DFT results

[mBEEF] W2SnSe4Te2 (P3m1): N(E) within ~0.2 eV of EF = 0.240 states/eV per atom
[HSE06] scandium gallium aluminum nitride (ScGa3Al3N7) (Cm), -4.5% uniaxial strain along [010], other dimensions held: calculated VBM–CBM gap = 3.96 eV
[r2SCAN] ordered Zr0.5Ti0.5O2 (P2/c): orientationally averaged effective hole mass (harmonic average) = 1.754 m0
[B1WC] ordered PbS0.25Se0.25Te0.5 (I4/mmm): calculated VBM–CBM gap = 0.82 eV
[r2SCAN] FeNi9Zn2 intermetallic (P4/mmm), at 7.5 GPa: N(E) within ~0.4 eV of EF = 0.724 states/eV per atom, near-EF spin polarization = -49.33 %, maximum local spin moment = 3.073 μB
[r2SCAN] Co3Ag2Cu2 intermetallic (I4mm): formation energy from the elements = 0.22 eV per atom
[AM05] Au2Ag6Bi intermetallic (Immm), at 1.5 GPa (remark: doubtful: the k-mesh, or the interpolation on it, may be too coarse): N(E) within ~0.2 eV of EF = 0.256 states/eV per atom
[HSE06] barium vanadium oxide (Ba3V2O8) (R-3m), +0.5% uniaxial strain along [1-100]: calculated VBM–CBM gap = 5.33 eV [experiment: unstrained Ba3V2O8 (R-3m): optical gap = 3.57 eV (powder, diffuse reflectance edge)]